{"compound": "ordered Sn₀.₅Ge₀.₅O₂", "space_group": "Cmmm, orthorhombic", "method": "DFT (PBEsol)", "elastic Debye temperature [K]": 602.0}
{"compound": "intermetallic Ni₂Ag₃", "space_group": "Immm, orthorhombic", "system": "in the Ni₂Cu₃ lattice", "method": "DFT (PBEsol)", "elastic Debye temperature [K]": 427.6}
{"compound": "intermetallic NbVIr₁₀", "space_group": "C2/m, monoclinic", "method": "DFT (PBEsol)", "elastic Debye temperature [K]": 453.8}
{"compound": "Cs1 H1 I2", "space_group": "I4/mcm, tetragonal", "method": "DFT (PBEsol)", "elastic Debye temperature [K]": 101.1}
{"compound": "K4ThO4", "space_group": "C2/m", "method": "HSE03", "elastic Debye temperature [K]": 250.9}
{"compound": "BeHg2ZnTe4", "space_group": "P-4m2", "method": "DFT (PBEsol)", "elastic Debye temperature [K]": 183.1}
{"compound": "ScIrCoGe", "space_group": "F-43m", "method": "DFT (r2SCAN)", "elastic Debye temperature [K]": 336.7}
{"compound": "ordered La₄AsTe₂Se₀.₅S₀.₅", "space_group": "C2/m, monoclinic", "method": "DFT (r2SCAN)", "elastic Debye temperature [K]": 248.4}
{"compound": "Cu1 Ge2 P3", "space_group": "Imm2, orthorhombic", "method": "DFT (r2SCAN)", "elastic Debye temperature [K]": 449.4, "experiment": "Cu1 Ge2 P3 (alloy, F-43m): Debye temperature 429 K (from elastic constants, quoted from the elastic-constant study of Tu Hailing et al.)"}
{"compound": "TaV2Ni6Cd3", "space_group": "Cmmm", "method": "DFT (PBEsol)", "elastic Debye temperature [K]": 337.5}
{"compound": "Cu4CdSnS6", "space_group": "P2/m", "method": "DFT (PBEsol)", "elastic Debye temperature [K]": 326.3}
{"compound": "CaCrO₄ (calcium chromium oxide)", "space_group": "Imma, orthorhombic", "method": "PET-OMAD-S (machine-learned potential)", "elastic Debye temperature [K]": 354.2}
{"compound": "Pt₁₆BiP (platinum bismuth phosphide)", "space_group": "C2/m, monoclinic", "method": "DFT (PBEsol)", "elastic Debye temperature [K]": 185.9}
{"compound": "Ca₂CrP₃ (calcium chromium phosphide)", "space_group": "P1̄, triclinic", "method": "DFT (r2SCAN)", "elastic Debye temperature [K]": 376.4}
{"compound": "LiNdSe₂ (lithium neodymium selenide)", "space_group": "R3̄m, rhombohedral", "method": "DFT (r2SCAN)", "elastic Debye temperature [K]": 220.9}
{"compound": "B1 Br1 O3 Sn2", "space_group": "P321, trigonal", "method": "DFT (r2SCAN)", "elastic Debye temperature [K]": 237.6}
{"compound": "intermetallic TiCo", "space_group": "Pnma, orthorhombic", "method": "DFT (PBEsol)", "elastic Debye temperature [K]": 374.1, "experiment": "TiCo (Pm-3m): Debye temperature 400 K (from elastic constants, quoted from Siethoff)"}
{"compound": "VNiSi (vanadium nickel silicide)", "space_group": "P6₃/mmc, hexagonal", "method": "SevenNet-l3i5 (machine-learned potential)", "elastic Debye temperature [K]": 544.3}
{"compound": "Ge2 Sr1 Te3", "space_group": "P3̄m1, trigonal", "method": "DFT (PBEsol)", "elastic Debye temperature [K]": 251.7}
{"compound": "CaCuBi", "space_group": "Pnma", "method": "DFT (PBEsol)", "elastic Debye temperature [K]": 235.5}
{"compound": "As1 Ga6 P5", "space_group": "C222, orthorhombic", "method": "PET-MAD-S 1.6 (machine-learned potential)", "elastic Debye temperature [K]": 398.9}
{"compound": "ordered In₀.₅Al₁.₅NP", "space_group": "Cmm2, orthorhombic", "method": "PET-OMAD-S (machine-learned potential)", "elastic Debye temperature [K]": 495.0}
{"compound": "intermetallic V₆Cr₅Al", "space_group": "Immm, orthorhombic", "method": "DFT (PBEsol)", "elastic Debye temperature [K]": 466.3}
{"compound": "V2Al", "space_group": "Cmcm", "method": "PET-OMat-S (machine-learned potential)", "elastic Debye temperature [K]": 419.5}